Computed values

Rb2NaInBr4 (P2/m) by SevenNet-l3i5 (machine-learned potential) -> bulk modulus 15 GPa
CdZn2STe2 (I-4m2), +3% uniaxial strain along [001] by HSE06 -> lattice parameter a 4.224 angstrom, c 18.72 angstrom, density 5.274 g cm⁻³, avg. NN distance rNN 2.574 angstrom, shortest Cd nearest-neighbour distance 2.805 angstrom, d_max from Cd to its first coordination shell 2.805 angstrom
NbCu2 (Immm), on the lattice of NbPd2 by HSE06 -> D(E) averaged from about 0.2 eV below to about 0.2 eV above EF 0.469 states/eV per atom, average Fermi velocity 4.440 10⁵ m/s
BeHgCdTe3 (Imm2) by rSCAN (remark: doubtful: it includes the strain energy of another functional's geometry) -> E_f -0.35 eV/atom
TaAgCu4 (F-43m) by HISS -> theoretical energy gap 0.00 eV
KCaP (P4/nmm) by PBEsol -> E_f -0.61 eV/atom
Fe3Al2Pb (P-3m1) by r2SCAN+SOC -> D(E) averaged from about 0.2 eV below to about 0.2 eV above EF 0.870 states/eV per atom, max. atomic spin moment ms 2.091 μB, max. abs. orbital moment on a single atom 0.092 μB
ZrAl (P4/mmm) by BEEF-vdW -> theoretical energy gap 0.00 eV; vs experimental value: ZrAl (Cmcm): band gap 0 eV (metallic, no gap)
SrBaSeTe (R3m) by PET-OMat-S+D3(BJ) (machine-learned potential) (remark: without LO-TO splitting) -> highest-frequency Γ mode without LO–TO splitting 142 cm⁻¹
GaSiO3 (P-31m), +1.5% shear strain between [0001] and [11-20] by r2SCAN+D4 -> static dielectric constant κ 7.7
BaBiAs (P21/m), on the lattice of BaSbAs by LDA (remark: doubtful) -> D(E) averaged from about 0.2 eV below to about 0.2 eV above EF 0.360 states/eV per atom
TaWAl2 (Pm) by PBEsol -> E_f -0.14 eV/atom
La2YO3 (P-3m1), -2.4% biaxial strain in the (0001) plane by r2SCAN -> mean atomic volume 15.7 A^3/atom
CdScGaSe2Te2 (C2) by r2SCAN -> ⟨d⟩ from the Sc site to its 4 NNs 2.693 angstrom
ordered MgSe0.4Te0.6 (R3m) by PBEsol -> harmonic average of the effective mass of holes over crystal directions 0.505 m0
TiCuAl2 (Fm-3m) by PBEsol (remark: without LO-TO splitting) -> highest-frequency Γ mode without LO–TO splitting 332 cm⁻¹
HfZrSe2Te2 (P3m1) by optB88-vdW -> mean atomic volume 29.0 A^3/atom
Sn2CdS2Se (P3m1), on the lattice of Pb2CdS2Se by rev-vdW-DF2 -> theoretical direct band gap 0.409 eV
NiAs-type aluminium arsenide, -1% uniaxial strain along [0001] by BEEF-vdW -> mean atomic volume 18.6 A^3/atom; vs experimental value: unstrained AlAs (F-43m): volume 22.67 Å³/atom (diffraction)
Ti6NbMoC4 (R3m) by SevenNet-l3i5 (machine-learned potential) (remark: without LO-TO splitting) -> highest-frequency Γ mode without LO–TO splitting 686 cm⁻¹
Au4CuSi (P4/mmm) by r2SCAN -> D(E) averaged from about 0.2 eV below to about 0.2 eV above EF 0.343 states/eV per atom, intraband plasma frequency ωp (isotropic average) 7.450 eV, basal-plane Drude plasma energy ħω_p 7.707 eV, c-axis Drude plasma frequency 6.909 eV, direction-averaged ρλ 9.415 10⁻¹⁶ Ω m², in-plane ρλ product 9.032 10⁻¹⁶ Ω m²
V2MoRu (P4/mmm) by r2SCAN -> D(E) averaged from about 0.2 eV below to about 0.2 eV above EF 0.434 states/eV per atom, average Fermi velocity 4.847 10⁵ m/s, VRH shear modulus G 120.4 GPa, Young's modulus E in the Hill approximation 312.8 GPa, elastic modulus C11 405.4 GPa, elastic modulus C12 216.0 GPa
Rb5AgSOTe (P4mm) by MN12-SX -> theoretical direct band gap 1.518 eV
VMo2W3 (P4/mmm), on the lattice of VNb2W3 by MACE-MPA-0 (machine-learned potential) -> lowest zone-center optical phonon frequency (negative if imaginary) 77.40 cm⁻¹